Simulation summary

Crystal, Symmetry, Case, Theory, Remark, Result, observed
Cu2SnF6, No. 162, -, PBE+D3, doubtful: it includes the strain energy of another functional's geometry, formation energy -1.8 eV per atom, -
Al5Ga3Te4Se4, -, sheet, GGA-PBEsol, -, lattice constant a 7.795 Å; lattice constant b 13.51 Å; mean distance to the nearest neighbour 2.521 Å; height between the outermost atoms 4.987 Å; shortest distance from Al to its first shell of neighbours 2.474 Å; longest distance from Al to its first shell of neighbours 2.629 Å, -
Mg5Au, No. 155, -, WC, -, density of states within about 0.2 eV of the Fermi level 0.311 states/eV per atom, -
GeFe2O4, No. 227, +2.4% biaxial strain in the (110) plane, PW91, -, density of states within about 0.4 eV of the Fermi level 0.464 states/eV per atom; spin polarisation near the Fermi level -98.80 %; largest spin moment on one atom 3.638 μB, "GeFe2O4 (Fd-3m): ordered moment 3 μB (for Fe, give or take 0.1, in a non-coplanar order with six propagation vectors, by neutron diffraction, on a single crystal)"
chalcopyrite CuGaSe2, -, -, WC, -, volume 22 Å³ per atom, "volume 21.76 Å³/atom (293 K, diffraction)"
AuCu2Sn3, No. 8, -, GGA-PBE, -, calculated band gap 0.0 eV, -
ScAlO3, No. 161, -, GGA-PBEsol, doubtful, electron effective mass 2.76 electron masses, -
Ge-IV, -, at 2.5 GPa, GFN1-xTB (tight binding), -, volume 22 Å³ per atom, "Ge (Fd-3m) at ambient pressure: volume 22.64 Å³/atom (298 K, diffraction)"